DFT results

K$_{2}$HfBr$_{6}$ [Fm-3m] by r2SCAN+rVV10 -> mean atomic volume 31.9 A^3/atom
Sc$_{3}$C$_{2}$ [R-3m] by r2SCAN+D4 -> mean atomic volume 16.6 A^3/atom
HgReO4 [P21/c] by r2SCAN+rVV10 -> mean atomic volume 16.4 A^3/atom
Ba$_{15}$YbHf$_{16}$O$_{48}$ [Cm] by r2SCAN0 -> mean atomic volume 14.4 A^3/atom
Ba2HoSbO6 [Fm-3m] by r2SCAN+rVV10 -> mean atomic volume 14.7 A^3/atom
Ba$_{2}$Cu(AsO$_{4}$)$_{2}$ [C2/m] by HSE06 -> mean atomic volume 17.4 A^3/atom
Au$_{3}$Zn [Pm-3m] by r2SCAN -> mean atomic volume 16.7 A^3/atom [expt.: Au3Zn (Cmce): volume = 16.26 Å³/atom (diffraction)]
YPtCu [Cmcm] by r2SCAN+rVV10 -> mean atomic volume 18.4 A^3/atom
Hf$_{2}$NbGe$_{2}$ [P4/mbm] by r2SCAN+rVV10 -> mean atomic volume 17.8 A^3/atom
Be8Si8BSb15 [C2] by PBEsol -> mean atomic volume 23.0 A^3/atom
ThSc$_{2}$Fe$_{9}$ [R-3m] by r2SCAN -> mean atomic volume 14.8 A^3/atom
U$_{3}$Fe$_{2}$Ge$_{7}$ [Cmmm] by r2SCAN -> mean atomic volume 18.5 A^3/atom [expt.: volume = 18.02 Å³/atom (293 K, diffraction)]
Tl2BeSiTe4 [I-42m] by r2SCAN -> mean atomic volume 30.2 A^3/atom
YbMg$_{2}$Bi$_{2}$ [P-3m1] by r2SCAN+rVV10 -> mean atomic volume 29.2 A^3/atom [expt.: volume = 29.57 Å³/atom (173 K, diffraction)]
stannite Cu$_{2}$CdSnSe$_{4}$ [I-42m] by r2SCAN+rVV10 -> mean atomic volume 24.2 A^3/atom [expt.: volume = 24.26 Å³/atom (diffraction)]
Pb7SiO16 [Immm] by r2SCAN -> mean atomic volume 13.2 A^3/atom